Calculated properties

According to DFT-PBEsol, Zn$_2$GaFe$_3$ (P6/mmm) (remark: not the ground state) has a formation energy of 0.12 eV per atom. At the DFT-r2SCAN level, Y2AlSi3 (Imm2) shows a formation energy of -0.63 eV per atom. At the MS2 level, Mg$_4$Se$_7$O (R3) (remark: doubtful: it includes the strain energy of another functional's geometry) shows a formation energy of -1.04 eV per atom. At the DFT (LDA) level, Ag$_3$Au$_2$ (R$\bar{3}$m) (remark: doubtful: it includes the strain energy of another functional's geometry) shows a formation energy of 0.00 eV per atom. At the HSE06+D3(BJ) level, ordered ScOI$_{0.75}$Br$_{0.25}$ (Cm) shows a formation energy of -3.01 eV per atom. At the DFT-HSE06 level, CoW$_3$ (Pm$\bar{3}$n) (remark: doubtful: it includes the strain energy of another functional's geometry) shows a formation energy of 0.24 eV per atom. According to DFT-HSE06, SnHgF$_6$ (R$\bar{3}$) has a formation energy of -2.20 eV per atom. At the N12 level, lithium zinc arsenide (LiZnAs) (P4/nmm) shows a formation energy of -0.38 eV per atom. According to DFT-r2SCAN, BiLi$_4$K$_2$As (Pmm2) has a formation energy of -0.65 eV per atom. At the DFT-PBEsol level, InRbS$_2$ (R$\bar{3}$m) shows a formation energy of -0.92 eV per atom. In the lab, InNi2Ti (Fm-3m) shows a formation enthalpy of -114 kJ/mol (298 K, direct reaction calorimetry). At the DFT-HSE06 level, Heusler InNi$_2$Ti (remark: doubtful: it includes the strain energy of another functional's geometry) shows a formation energy of -0.39 eV per atom. According to DFT-PBEsol, B$_2$NP (P$\bar{4}$m2) has a formation energy of -0.46 eV per atom.